DFT results

NaSbSe2 [R-3m] was studied in r²SCAN, where its mean atomic volume equals 25.8 Å³ per atom.
Within r²SCAN, PtLi2Si [P4/nmm] is found to have a mean atomic volume of 13.6 Å³ per atom.
Within r2SCAN+rVV10, KIrS2 [R-3m] is found to have a mean atomic volume of 19.7 Å³ per atom.
Within r²SCAN, IrCaB [Cmce] is found to have a mean atomic volume of 18.0 Å³ per atom.
MoRh2O6 [P4_2/mnm] (no spin) was studied in r2SCAN+U, where its mean atomic volume equals 10.7 Å³ per atom. As measured, MoRh2O6 (P42/mnm) has a volume of 10.68 Å³/atom (diffraction).
Within r²SCAN, MgSrAsH [P3m1] is found to have a mean atomic volume of 20.4 Å³ per atom.
Within r²SCAN, W4Rb2O13 [P2] is found to have a mean atomic volume of 15.5 Å³ per atom.
RuZrSb [P6_3mc] was studied in r²SCAN, where its mean atomic volume equals 19.7 Å³ per atom.
Li2PtSi2 [R-3m] was studied in r²SCAN, where its mean atomic volume equals 12.8 Å³ per atom.
LiCl [P4_2/mnm] was studied in r²SCAN, where its mean atomic volume equals 21.3 Å³ per atom. In experiments on LiCl (Fm-3m), the volume is 17.00 Å³/atom (diffraction).
In2CuCsS4 [I-4m2] was studied in r²SCAN, where its mean atomic volume equals 25.4 Å³ per atom.
Within r2SCAN+D3, CdI2-type TiTe2 is found to have a mean atomic volume of 27.0 Å³ per atom. Measurements on TiTe2 (P-3m1) find a volume of 26.76 Å³/atom (diffraction).